Computed values

Calculations on tetragonal Cu4Y (I4/mmm) with PBEsol yield an average volume per atom of 14.9 A^3/atom.

When Cu2O7V2 (C2/c) is measured, the volume is 13.30 Å³/atom (diffraction). With r2SCAN+rVV10, we obtain for β-Cu2O7V2 (C2/c) (remark: not the ground state) an average volume per atom of 13.1 A^3/atom.

With r²SCAN, we obtain for rhombohedral IrPtTe6 (R-3) an average volume per atom of 25.6 A^3/atom.

Calculations on LaAu2ZnAl (I-4m2) with PBEsol yield an average volume per atom of 20.5 A^3/atom.